r2SCAN run on Sr₃AsClBr₂ [P4/mmm, No. 123], (001) in-plane biaxial strain of -0.5% finished: m_e* = 0.40 m0
r2SCAN run on FeNi [Pm-3m, No. 221] finished: total magnetic moment per atom = 1.87 μ_B/atom; vs lab value: Fe0.5Ni0.5 (alloy, Fm-3m): saturation moment per atom = 1.56 μB (single crystal, 300 K, disordered, volume magnetization)
PET-OMAD-S (machine-learned potential) run on Sn₃Cd₃Se₅Te [P4mm, No. 99] (remark: without LO-TO splitting) finished: maximum zone-center phonon frequency (no LO-TO splitting) = 164 cm^-1
HSE06+D3 run on C₅FeO₅ [C2/c, No. 15], (100) in-plane biaxial strain of -1.2% finished: lattice parameter a = 11.79 angstrom, b = 6.664 angstrom, c-axis lattice parameter = 9.194 angstrom, volumetric mass density = 1.894 g/cm^3, ⟨d_NN⟩ = 1.202 angstrom, minimum first-shell distance around C = 1.141 angstrom; vs lab value: C5FeO5 (C2/c): a = 11.71, b = 6.8, c = 9.28 Å (X-ray diffraction, on the paper's own axes)
revPBE0 run on C₂Cl₁₆Si₆ [P-1, No. 2], at p = 3 GPa finished: calculated band gap = 6.61 eV
PBEsol run on MgZnHg₄Te₆ [Cm, No. 8] finished: E_form = -0.29 eV/atom
WC run on Y₂Ni₃MnGe₄ [P-4m2, No. 115] finished: total magnetic moment per atom = 0.25 μ_B/atom
HISS run on V₃C [Pnma, No. 62] finished: V/N = 10.5 A^3/atom
MS2 run on Ag₃In [I4/mmm, No. 139], uniaxial strain ε = -0.8% along [001] finished: near-Fermi-level density of states (DOS, window half-width ≈ 0.2 eV) = 0.283 states/eV per atom, Fermi-surface average of v_F = 13.13 10⁵ m/s
PBEsol run on NaCaSbCl₆ [P312, No. 149] finished: compression modulus = 18 GPa
BEEF-vdW run on CaCd₂O₃ [Cmmm, No. 65] finished: calculated band gap = 0.00 eV
PBEsol run on ordered Hg₀.₅Zn₀.₅S₀.₅Se₀.₅ [P6₃mc, No. 186] finished: VRH shear modulus G = 20.65 GPa, E_VRH = 55.75 GPa, second-order elastic constant C11 = 88.29 GPa, second-order elastic constant C12 = 49.38 GPa, second-order elastic constant C13 = 42.32 GPa